PBEsol run on WMo(010) surface [Cmmm], 11.1 Å thick film finished: DOS within ~0.2 eV of E_F = 0.785 states/eV per atom
PBE+D3(BJ) run on HfNCl [Pmmn] finished: calculated E_g^dir = 2.171 eV; vs observed: HfNCl (R-3m): smallest direct gap = 4.0 eV (powder, optical spectroscopy)
PBEsol run on Nb2WVO8 [Cmm2] (remark: not the ground state) finished: mean atomic volume = 11.1 Å3/atom
PBE+D3(BJ) run on CdHg6Se2Te5 [R3m] finished: calculated occupied-unoccupied gap = 0.000 eV
r2SCAN+D3(BJ) run on Sb2S3 (antimony trisulfide) [R-3m], two-dimensional crystal, 3 monolayers finished: conduction band minimum below the vacuum level = 5.05 eV
PBEsol run on GeSi7 [Cm] finished: mean atomic volume = 20.3 Å3/atom
MACE-MPA-0 (machine-learned potential) run on TiWO5 [Pmn2_1] finished: B_0 = 147 GPa
PBE+D3(BJ) run on GeSiO4(100) surface [Pmn2_1], 8.3 Å thick film finished: calculated E_g^dir = 1.067 eV
LDA run on TiSiC2 [P3m1], neutral Ti_Si defect (site 1 of 2), 32-atom simulation cell, with respect to the elemental phases (remark: doubtful: it includes the strain energy of another functional's geometry) finished: energy of formation = 0.35 eV
MACE-MPA-0 (machine-learned potential) run on BiVN2F2 [Cmmm] finished: mean atomic volume = 14.6 Å3/atom
LDA run on Si2CGe [P-4m2], P_C defect, substituted fraction x = 1/8 (remark: doubtful: it includes the strain energy of another functional's geometry) finished: substitutional energy = -1.26 eV
HSE06+D3(BJ) run on In2GaSb2As(010) surface [Cm], 4.5 Å thick film finished: VBM depth below vacuum = 5.31 eV
LDA run on epsilon-molybdenum trioxide, two-dimensional crystal, 2 monolayers finished: calculated VBM–CBM gap = 1.19 eV; vs observed: bulk MoO3 (Pnma): band gap = 2.8 eV (powder, diffuse reflectance)
LDA run on ScInSiGeO7 [P1] finished: electron effective mass = 0.43 m0
LDA run on Ru2SnSeS2(010) surface [Pc], 12.0 Å thick film finished: electron work function = 4.44 eV
LDA run on Ti2CN(11-20) surface [R-3m], 4.5 Å thick film finished: electron work function = 4.16 eV
PBE run on KIn4(100) surface [I4/mmm], 4.9 Å thick film finished: average distance from each atom to its closest neighbor = 3.135 Å, film thickness measured between the outermost atomic centers = 2.525 Å, shortest interatomic distance = 2.912 Å
PBEsol+D3(BJ) run on SnSiO4 [P-421m], neutral Sn vacancy, 24-atom cell, from the pure elements (remark: doubtful: it includes the strain energy of another functional's geometry) finished: energy of formation = 10.88 eV
r2SCAN run on AlB2N3, two-dimensional crystal finished: formation energy per atom = -1.17 eV atom⁻¹
PBE run on TaW [Cmmm], neutral N interstitial, 32-atom cell, W-rich finished: energy of formation = -0.92 eV
PBEsol run on PtCu2Al2(001) surface [C2/m], 4.5 Å thick film finished: electron work function = 4.13 eV
HSE06@PBE run on cristobalite-type BPO4 [I-4] finished: calculated largest spacing between adjacent energy levels near the Fermi level = 9.416 eV, calculated occupied-unoccupied gap = 9.416 eV
MACE-MPA-0 (machine-learned potential) run on Ge3Si [Cm], neutral V_Si defect (site 3 of 3), 36-atom supercell, Si-rich conditions finished: energy of formation = 2.11 eV
SevenNet-0 (machine-learned potential) run on Ba2TiNbO6 [P4/mmm] finished: mean atomic volume = 13.8 Å3/atom
optB88-vdW run on ZnSiN2 (zinc silicon nitride) [P3m1] finished: min. optical phonon freq. at Γ (imag. as negative) = 164.6 cm⁻¹
PBEsol run on NiPt(10-10) surface [R-3m], 6.2 Å thick film finished: surface energy γ = 2.29 J/m2
PBEsol run on CdSe (cadmium selenide) [Fm-3m], (110) surface, 4.0 Å thick film finished: surface energy γ = 0.40 J/m2
PBEsol run on PdPtTeSeS2, two-dimensional crystal (remark: doubtful) finished: enthalpy of mixing from the two-dimensional end members PdPtSe2S2 and PdPtTe2S2 of the same structure type = -5.401 meV per atom
PBEsol run on V2MnFe [P4/mmm] (remark: doubtful: it includes the strain energy of another functional's geometry) finished: formation energy per atom = -0.23 eV atom⁻¹
LDA run on HgZnTe2 [R3m], (11-20) surface, 6.7 Å film finished: surface energy γ = 0.32 J/m2
PBE run on CdHg3STe3 [Pmm2] finished: calculated VBM–CBM gap = 0.00 eV
PBE+D3(BJ) run on HfSnS2Se2 [Pm], two-dimensional crystal, 2 monolayers finished: cleavage energy = 0.36 J/m2